Within HSE06@PBE, Se substituting for S (next to 1 Cd and 3 Zn) in CdZnS2 (P3m1) (1 in 18) is found to have a calculated widest gap near the Fermi level of 2.432 eV and a calculated gap between filled and empty levels of 2.432 eV.
Experiment gives MgZn2O3 (alloy, P63mc) a band gap of 3.99 eV (film, optical transmission). Within BLYP, MgZn2O3 (P3m1) is found to have a calculated widest gap near the Fermi level of 1.559 eV and a calculated gap between filled and empty levels of 1.559 eV.
Within r2SCAN, Mn on the Li site (site 1 of 2) in tetragonal InScLi2O4 (No. 119) (1 of 8 replaced) (remark: doubtful: the moment doesn't fit the electron count, so bands are partly filled on this k-mesh) is found to have a calculated widest gap near the Fermi level of 1.148 eV and a calculated gap between filled and empty levels of 0.000 eV.
Within PBE+D3(BJ), a neutral N interstitial in hexagonal ordered Ge1.5Si1.5N4 (No. 174) (supercell of 28 atoms) is found to have a calculated widest gap near the Fermi level of 1.863 eV and a calculated gap between filled and empty levels of 0.988 eV.
Experimentally, undoped Ga2HgSe4 (defect chalcopyrite, I-4) has a band gap of 1.95 eV (298 K). S on the Se site in defect chalcopyrite Ga2HgSe4 (1 of 20 replaced) was studied in HSE06@PBE, where its calculated widest gap near the Fermi level equals 1.804 eV and its calculated gap between filled and empty levels equals 1.804 eV.
When Al0.8Ga0.2Sb (alloy, F-43m) is measured, the band gap is 1.49 eV (300 K, cast ingot, p-type 8.6e17 to 2.8e18 cm-3, optical). A neutral Sb-on-Ga antisite in GaAl4Sb5 (Cm) (50-atom cell) was studied in LDA (remark: doubtful), where its calculated widest gap near the Fermi level equals 0.511 eV.
An ultrathin sheet of AlS was studied in r2SCAN, where its calculated widest gap near the Fermi level equals 2.441 eV and its calculated gap between filled and empty levels equals 2.441 eV.
Within PBE0@PBE, NaLiNb2O6 (R3) is found to have a calculated widest gap near the Fermi level of 5.797 eV and a calculated gap between filled and empty levels of 5.797 eV.
Li on the Be site in alpha-quartz BeF2 (No. 152) (Li doping level: 16.7%) was studied in r2SCAN, where its calculated widest gap near the Fermi level equals 8.002 eV and its calculated gap between filled and empty levels equals 0.000 eV.
A neutral vacancy on the Hf sublattice in tetragonal ordered Hf0.5Zr0.5O2 (No. 115) (supercell of 24 atoms) was studied in HSE06@PBE, where its calculated widest gap near the Fermi level equals 3.201 eV, its calculated gap between filled and empty levels equals 1.437 eV, its net spin moment of the cell equals 4 μB and its largest spin moment on one atom equals 0.409 μB.
A neutral vacancy on the Ga sublattice (site 2 of 2) in trigonal AlGa2P3 (No. 156) (supercell of 24 atoms) was studied in HSE06+D3(BJ) (remark: doubtful: the moment doesn't fit the electron count, so bands are partly filled on this k-mesh), where its calculated widest gap near the Fermi level equals 1.163 eV, its calculated gap between filled and empty levels equals 0.000 eV, its net spin moment of the cell equals 1.5 μB and its largest spin moment on one atom equals 0.233 μB.
Within PBE+D3(BJ), rhombohedral Al3NO3 (No. 166) is found to have a calculated widest gap near the Fermi level of 4.018 eV and a calculated gap between filled and empty levels of 4.018 eV.
A neutral Sn-on-Ge antisite in tetragonal ordered Sn0.25Ge0.125Si0.625 (No. 111) (supercell of 32 atoms) was studied in LDA, where its calculated widest gap near the Fermi level equals 0.302 eV and its calculated gap between filled and empty levels equals 0.302 eV.
Measurements on GaP (P63mc) find a band gap of 2.19 eV (nanostructure, film, 10 K, photoluminescence excitation). A neutral Ga interstitial in wurtzite GaP (supercell of 36 atoms) was studied in PBE, where its calculated widest gap near the Fermi level equals 1.124 eV and its calculated gap between filled and empty levels equals 0.000 eV.
Within PBE+D3, orthorhombic Sb2SSeI2 (No. 31) is found to have a calculated widest gap near the Fermi level of 1.373 eV and a calculated gap between filled and empty levels of 1.373 eV.
rhombohedral Mg3S2Se (No. 146) was studied in r²SCANh, where its calculated widest gap near the Fermi level equals 4.370 eV and its calculated gap between filled and empty levels equals 4.370 eV.
Within PBEsol+D3(BJ), rhombohedral SnCdS3 (No. 148) is found to have a calculated widest gap near the Fermi level of 0.268 eV and a calculated gap between filled and empty levels of 0.268 eV.
A neutral Sn-on-Si antisite (site 3 of 4) in SnSi4C5 (R3m) (40-atom cell) was studied in HSE06@PBE, where its calculated widest gap near the Fermi level equals 1.707 eV and its calculated gap between filled and empty levels equals 1.707 eV.
In the lab, undoped HfO2 (monoclinic, P21/c) shows a band gap of 5.7 eV. N on the O site (4-fold site) in monoclinic HfO2 (N doping level: 6.25%) was studied in HSE06@PBE, where its calculated widest gap near the Fermi level equals 3.395 eV, its calculated gap between filled and empty levels equals 1.915 eV, its net spin moment of the cell equals 1 μB and its largest spin moment on one atom equals 0.231 μB.
As measured, Mg0.5Zn0.5O (alloy) has a band gap of 4.5 eV (film, metastable solid solution). Within PBE, trigonal ordered Mg0.5Zn0.5O (No. 156) is found to have a calculated widest gap near the Fermi level of 1.527 eV and a calculated gap between filled and empty levels of 1.527 eV.
Experiment gives In0.5Al0.5P (alloy, F-43m) a smallest direct gap of 2.61 eV (film, 6e+17 carriers per cm³, p-type cladding layer in laser structure, photoreflectance). A neutral Al-on-In antisite in orthorhombic ordered In0.5Al0.5P (No. 26) (supercell of 32 atoms) was studied in PBE0@PBE, where its calculated widest gap near the Fermi level equals 2.881 eV and its calculated gap between filled and empty levels equals 2.881 eV.
When undoped AlLaO3 (R-3c) is measured, the band gap is 5.6 eV (single crystal, optical measurement). A neutral O interstitial in tetragonal AlLaO3 (No. 140) (supercell of 40 atoms) was studied in HSE06@PBE, where its calculated widest gap near the Fermi level equals 5.721 eV and its calculated gap between filled and empty levels equals 5.721 eV.
Pb on the Al site in α-AlLiO2 (+1% biaxial strain in the (0001) plane (cubic {111}), 1 in 13 substituted) was studied in LAK, where its calculated widest gap near the Fermi level equals 3.336 eV and its calculated gap between filled and empty levels equals 0.922 eV.
A neutral W-on-Te antisite in a sheet of WTe2 (supercell of 36 atoms) was studied in HSE06, where its calculated widest gap near the Fermi level equals 0.548 eV, its net spin moment of the cell equals 2 μB and its largest spin moment on one atom equals 1.110 μB.